When TaSiC2 (Pm) (+2% biaxial strain in the (001) plane, other dimensions held) is calculated with LDA, the density of states within about 0.4 eV of the Fermi level is 0.289 states/eV per atom and the mean in-plane stress, positive in tension is 9.762 GPa.
When Mn3W2Si (P63/mmc, No. 194) (ε_[0001] = -3.6%, uniaxial) is calculated with PBEsol, the density of states within about 0.4 eV of the Fermi level is 1.078 states/eV per atom, the spin polarisation near the Fermi level is 22.57 %, the largest spin moment on one atom is 1.165 μB, the energy relative to the unstrained cell is 22.62 meV/atom and the uniaxial stress, positive in tension is -16.40 GPa.
We ran r2SCAN on SnPb6AlZr10 (P-31m, No. 162) (ε_[11-20] = +2.25%, uniaxial) and found that its density of states within about 0.4 eV of the Fermi level is 0.576 states/eV per atom, its energy relative to the unstrained cell is 5.617 meV/atom and its uniaxial stress, positive in tension is 3.481 GPa.
When Sn2WZrS8 (C2/m, No. 12) (under +2.25% shear between [010] and [001]) is calculated with PBEsol, the density of states within about 0.4 eV of the Fermi level is 0.384 states/eV per atom.
We ran LDA on Co2CuTe4 (Fd-3m, No. 227) and found that its density of states within about 0.4 eV of the Fermi level is 0.484 states/eV per atom.
When Zr4S3SeTe4 (P3m1, No. 156) is calculated with rev-vdW-DF2, the density of states within about 0.4 eV of the Fermi level is 0.245 states/eV per atom.
When VMo3Se4Te4 (Cm, No. 8) (under uniaxial strain of +1% in the [100] direction, other dimensions fixed) is calculated with vdW-DF-C09, the density of states within about 0.4 eV of the Fermi level is 0.463 states/eV per atom.
When Si3As4 (Fd-3m, No. 227) is calculated with r2SCAN (remark: doubtful), the density of states within about 0.4 eV of the Fermi level is 0.371 states/eV per atom.
We ran SCAN on AuLiB2C2 (Imm2, No. 44) and found that its density of states within about 0.4 eV of the Fermi level is 0.117 states/eV per atom.
When Ta2CN (Imm2, No. 44) (Imm2 chemical order, 62% hetero-pairs) is calculated with optB88-vdW, the density of states within about 0.4 eV of the Fermi level is 0.501 states/eV per atom.
When Mn2Cd3Mg3O8 (Pmm2, No. 25) is calculated with r2SCAN (remark: not the ground state), the density of states within about 0.4 eV of the Fermi level is 0.038 states/eV per atom, the spin polarisation near the Fermi level is 69.21 % and the largest spin moment on one atom is 4.534 μB.
When V2HfH4 (I41/a, No. 88) is calculated with PBE, the density of states within about 0.4 eV of the Fermi level is 0.488 states/eV per atom.
We ran PBE on WMoN2 (P3m1) (-2% biaxial strain in the (0001) plane) and found that its density of states within about 0.4 eV of the Fermi level is 0.413 states/eV per atom, its energy relative to the unstrained cell is 16.66 meV/atom and its mean in-plane stress, positive in tension is -13.76 GPa.
When ReMo3S6Se2 (P3m1, No. 156) (under +1.5% shear between [1-100] and [11-20]) is calculated with GFN1-xTB (tight binding), the density of states within about 0.4 eV of the Fermi level is 0.248 states/eV per atom, the energy relative to the unstrained cell is 0.413 meV/atom and the shear stress is 0.504 GPa.
We ran AM05 on AlAuPt10P2 (Pmmm, No. 47) ((001)-plane biaxial strain: +1.5%) (remark: doubtful) and found that its density of states within about 0.4 eV of the Fermi level is 0.445 states/eV per atom.
When HfTiVN3 (C2/m) is calculated with LDA (VWN), the density of states within about 0.4 eV of the Fermi level is 0.528 states/eV per atom and the largest spin moment on one atom is 0.000 μB.
When Ni6Pd3Fe2Mn (Pmm2, No. 25) ((001)-plane biaxial strain: +2.4%) is calculated with vdW-DF-C09, the density of states within about 0.4 eV of the Fermi level is 0.833 states/eV per atom, the spin polarisation near the Fermi level is -43.38 % and the largest spin moment on one atom is 3.399 μB.
When Mo3ZrTe8 (Pm, No. 6) (under 2 GPa) is calculated with LDA, the density of states within about 0.4 eV of the Fermi level is 0.502 states/eV per atom.
We ran LDA on VAlCu4O6 (F222, No. 22) and found that its density of states within about 0.4 eV of the Fermi level is 0.494 states/eV per atom, its spin polarisation near the Fermi level is 45.06 % and its largest spin moment on one atom is 0.843 μB.
When CoPd (P3m1, No. 156) is calculated with PBEsol, the density of states within about 0.4 eV of the Fermi level is 1.069 states/eV per atom, the spin polarisation near the Fermi level is -60.55 % and the largest spin moment on one atom is 1.947 μB. Measurements on Co0.5Pd0.5 (alloy, Fm-3m) find an ordered moment of 1.97 μB (for Co, magnetic diffuse neutron scattering).
We ran r2SCAN on CuMgCaS3 (P-62m, No. 189) (remark: doubtful) and found that its density of states within about 0.4 eV of the Fermi level is 0.495 states/eV per atom.
We ran PBE on NbTaC (P3m1, No. 156) (ε_[0001] = -1.5%, uniaxial) and found that its density of states within about 0.4 eV of the Fermi level is 0.389 states/eV per atom, its energy relative to the unstrained cell is 4.191 meV/atom and its uniaxial stress, positive in tension is -6.189 GPa.
When TiNb2HfO8 (Pm, No. 6) (under 8 GPa) is calculated with LAK, the density of states within about 0.4 eV of the Fermi level is 0.414 states/eV per atom.
We ran WC on Nb2NiCo3 (P63/mmc) and found that its density of states within about 0.4 eV of the Fermi level is 1.489 states/eV per atom.